Calculated properties

| Formula | Symmetry | measured | Theory | Remark | Theoretical electronic band gap [eV] |
|---|---|---|---|---|---|
| BeB6As3 | R-3 | - | r2SCAN | - | 0.68 |
| SrRu2Ge2 | I4/mmm | - | r2SCAN | - | 0.00 |
| Cu2PdBr6 | P-3 | - | HSE06 | - | 0.93 |
| YNMO | P2_1/c | optical gap = 1.68 eV (assuming direct allowed transitions, at an unstated temperature, from a Tauc plot of absorption, on a polycrystal with some impurity phases) | r2SCAN+U | - | 2.10 |
| ordered Cd0.5Zn0.5Se | P-4m2 | Cd0.5Zn0.5Se (alloy, F-43m): band gap = 2.1 eV (experimental value quoted from Adachi's 2009 compilation) | HSE06 | - | 1.80 |
| Li2V8O5N5 | P-6m2 | - | HSE06 | - | 0.00 |
| BaCuScS3 | Cmcm | optical gap = 2.06 eV (at an unstated temperature, by diffuse reflectance, on a powder) | HSE06 | - | 1.81 |
| ordered In0.5Ga0.5Se | R3m | - | DD-r2SCANH with spin-orbit coupling | - | 1.56 |
| Sm2Zn6Ge3 | P-62m | - | PBE | 4f levels left out | 0.00 |
| SbNS2F6 | C2/m | - | r2SCAN+D4 | - | 2.77 |
| Zr2Al | I4/mmm | Zr2Al (phase not stated): band gap = 0 eV (metallic, no gap) | r2SCAN | - | 0.00 |
| KSmO2 | R-3m | - | HSE06 | 4f levels left out | 5.29 |
| UNi2P2 | I4/mmm | - | r2SCAN | - | 0.00 |
| Tl3ReO5 | R-3 | - | r2SCAN | - | 2.08 |
| Ti2Ni2Sn | P4/mbm | - | r2SCAN | - | 0.00 |
| K2NaOsO6 | Fmm2 | - | HSE06 | - | 2.72 |
| Nb3Mn | Pm-3n | - | PBE | - | 0.00 |
| La2SnI2 | R-3m | - | HSE06 | - | 0.45 |
| RbGaSnTe4 | I222 | - | an optimally tuned hybrid with spin-orbit coupling | - | 1.40 |
| Ta3B8 | P6/mmm | - | PBE | - | 0.00 |
| Li2MgGe | F-43m | - | HSE06 | - | 0.35 |
| NaLi2AlF6 | P4_2/n | - | DD-RSH-CAM | - | 15.10 |
| Ag2AuCl5 | P-1 | - | HSE06 | - | 2.27 |
| Li3MgCuN2 | Imma | - | HSE06 | - | 1.59 |
| MoSi2N4 | P63/mmc | MoSi2N4 (P-6m2): band gap = 1.94 eV (film, 2D layer grown by CVD) | HSE06 | - | 2.26 |
| ScSbSe3 | Pnma | - | HSE06 | - | 1.65 |
| LiLuSi2O6 | C2/c | - | DD-r2SCANH with spin-orbit coupling | - | 9.13 |
| Ca2Hf3Ta2O13 | P1 | - | HSE06 | - | 5.28 |
| LuFe2HfO6 | Pc | - | r2SCAN+U | - | 1.94 |
| CaMgGe | Pnma | - | HSE06 | - | 0.28 |
| bismuth zinc titanate | P4mm | - | HSE06+D3 | - | 2.26 |
| SrAc2S4 | I-42d | - | DD-r2SCANH with spin-orbit coupling | - | 3.87 |